Formula; Space group; Case; experiment; Theory; Result
GeSiCSn; Cm; Ga_{Si} (site 3 of 3), 8.33% Ga doping; -; r2SCAN; "a-axis length 18.81 Å; cell length b 3.729 Å; c 6.511 Å; mean dopant-site bond length (CN = 2) 2.036 Å; atomic volume change ΔΩ/Ω0 0.443 %"
SnGe3; Cm; In_{Ge} (site 10 of 12), 1/36 substitution; -; r2SCAN; "a-axis length 7.260 Å; cell length b 4.193 Å; c 27.53 Å; mean dopant-site bond length (CN = 4) 2.631 Å; atomic volume change ΔΩ/Ω0 0.818 %"
L12 NbRu3; Pm-3m; Sc substituting for Ru, 1 in 24; -; r2SCAN; "a-axis length 3.891 Å; mean dopant-site bond length (CN = 12) 2.839 Å; atomic volume change ΔΩ/Ω0 1.531 %"
Mg3ZnSi4N8; P1; O substituting for N (site 2 of 8), 12.5% O; -; r2SCAN; "a-axis length 4.991 Å; cell length b 5.278 Å; c 6.557 Å; mean dopant-site bond length (CN = 2) 1.720 Å; atomic volume change ΔΩ/Ω0 2.687 %"
MgTe; -; (010) film, about 14 Å thick; -; PBEsol; "a-axis length 4.531 Å; cell length b 6.786 Å; nearest-neighbor distance averaged over all atoms 2.761 Å; distance between the outermost atomic planes 11.79 Å"
In2Al2AsSb3; Cm; Te_{As} (next to 3 Al and 1 In), 1/6 substitution; -; r2SCAN; "a-axis length 7.709 Å; cell length b 4.437 Å; c 29.08 Å; mean dopant-site bond length (CN = 4) 2.888 Å; atomic volume change ΔΩ/Ω0 1.407 %"
Y2PdGa7; P-4m2; -; -; r2SCAN; "a-axis length 4.178 Å; c 10.65 Å"
Zr3O4; Fmmm; -; -; r2SCAN; "a-axis length 6.261 Å; cell length b 6.302 Å; c 8.792 Å; D_calc 6.466 g cm⁻³; nearest-neighbor distance averaged over all atoms 2.208 Å; average distance from Zr to its 6 nearest neighbors 2.222 Å"
Sn3S4Se2; -; freestanding sheet; -; r2SCAN; "a-axis length 3.729 Å; cell length b 19.34 Å; distance between the outermost atomic planes 3.207 Å"
NaInTiF6; P312; -; -; r2SCAN; "a-axis length 5.674 Å; c 5.531 Å"
MgYPd5P2; P4/mmm; -; -; r2SCAN; "a-axis length 4.086 Å; c 8.514 Å"
Fe3Co5Pd2; P3m1; Cu_{Fe} (site 2 of 3), 16.7% Cu doping; -; PBEsol; "a-axis length 2.563 Å; c 20.52 Å; mean dopant-site bond length (CN = 12) 2.573 Å; atomic volume change ΔΩ/Ω0 -0.028 %"
SO3; P21/c; Se substituting for S, 1 in 8; -; r²SCAN+D3(BJ); "a-axis length 6.132 Å; cell length b 4.080 Å; c 8.980 Å; mean dopant-site bond length (CN = 2) 1.578 Å; atomic volume change ΔΩ/Ω0 1.678 %"
Zr2TiNb2N5; I4mm; Se substituting for N (next to 2 Nb and 4 Zr), 1 in 25; -; r2SCAN; "a-axis length 3.191 Å; c 22.43 Å; mean dopant-site bond length (CN = 6) 2.503 Å; atomic volume change ΔΩ/Ω0 3.082 %"
Na16SbSe15; P3m1; -; -; r2SCAN; "a-axis length 9.355 Å; c 10.85 Å"
Mg4IrCu; I422; -; -; r2SCAN; "a-axis length 6.335 Å; c 5.374 Å"
SrCa2WN4; Pmn21; K substituting for Sr, 1 in 4; -; r2SCAN; "a-axis length 7.886 Å; cell length b 6.379 Å; c 5.637 Å; mean dopant-site bond length (CN = 5) 2.831 Å; atomic volume change ΔΩ/Ω0 1.203 %"
Hf2TiC3; P-3m1; P_{C} (site 3 of 4), 1/24 substitution; -; r2SCAN; "a-axis length 3.238 Å; c 15.79 Å; mean dopant-site bond length (CN = 6) 2.434 Å; atomic volume change ΔΩ/Ω0 1.854 %"
thallium monochloride; Fm-3m; -; "density = 6.37 g/cm³ (NaCl structure); TlCl (Fm-3m): a = 6.3 Å (film)"; HSE06; "a-axis length 6.513 Å; D_calc 5.767 g cm⁻³; nearest-neighbor distance averaged over all atoms 3.256 Å; minimum atomic pair distance r_min 3.256 Å"
Ba2Rh; P-3m1; -; -; r2SCAN; "a-axis length 4.539 Å; c 21.60 Å"
monoclinic gadolinium sesquioxide; C2/m; -; a = 14.06, b = 3.572, c = 8.75 Å (powder X-ray diffraction, on the paper's own axes); PBEsol; "a-axis length 13.99 Å; cell length b 3.541 Å; c 8.689 Å; interaxial angle β in the conventional cell 100.1 deg"
D019 Ni3In; -; Pd_{Ni}, 1/18 substitution; -; r2SCAN; "a-axis length 5.318 Å; c 4.208 Å; mean dopant-site bond length (CN = 12) 2.661 Å; atomic volume change ΔΩ/Ω0 1.681 %"
Hg3Zn5S4Se4; Pm; -; -; r2SCAN; "a-axis length 9.614 Å; cell length b 4.023 Å; c 9.695 Å"
Cu2GeSe3; Cmc21; -; -; r2SCAN; "a-axis length 11.72 Å; cell length b 6.790 Å; c 6.499 Å"
CoAg; P3m1; Cu_{Ag} (site 1 of 2), 1/18 substitution; -; r2SCAN; "a-axis length 2.707 Å; c 8.845 Å; mean dopant-site bond length (CN = 12) 2.733 Å; atomic volume change ΔΩ/Ω0 -0.812 %"
NbTi2SiC4; P3m1; Ge_{C} (next to 3 Si and 1 Ti), 1/16 substitution; -; r2SCAN; "a-axis length 3.340 Å; c 10.96 Å; mean dopant-site bond length (CN = 4) 2.314 Å; atomic volume change ΔΩ/Ω0 4.682 %"
SrNi2Si2; I4/mmm; -; -; r2SCAN; "a-axis length 4.049 Å; c 10.21 Å; D_calc 5.181 g cm⁻³; nearest-neighbor distance averaged over all atoms 2.478 Å; minimum atomic pair distance r_min 2.292 Å"
BiTeSe4; P-1; -; -; rVV10; "a-axis length 4.030 Å; cell length b 6.541 Å; c 7.084 Å"
Sc2ZrNi4Si4; Immm; Pb_{Si} (6-fold site), 1/16 substitution; -; r2SCAN; "a-axis length 3.859 Å; cell length b 6.442 Å; c 12.70 Å; mean dopant-site bond length (CN = 6) 2.571 Å; atomic volume change ΔΩ/Ω0 2.297 %"
KNa4I5; I4/mmm; -; -; r2SCAN; "a-axis length 4.686 Å; c 32.78 Å; D_calc 3.532 g cm⁻³; nearest-neighbor distance averaged over all atoms 3.212 Å; minimum atomic pair distance r_min 3.172 Å"
FeAl6; Cmcm; Na_{Al} (site 2 of 3), 1/24 substitution; -; r2SCAN; "a-axis length 7.426 Å; cell length b 6.460 Å; c 8.717 Å; atomic volume change ΔΩ/Ω0 1.814 %"
Hf2SnSSe5; Cm; P substituting for Se (site 3 of 3), 1 in 30; -; r²SCAN+D3(BJ); "a-axis length 6.534 Å; cell length b 11.24 Å; c 6.192 Å; mean dopant-site bond length (CN = 3) 2.556 Å; atomic volume change ΔΩ/Ω0 -0.940 %"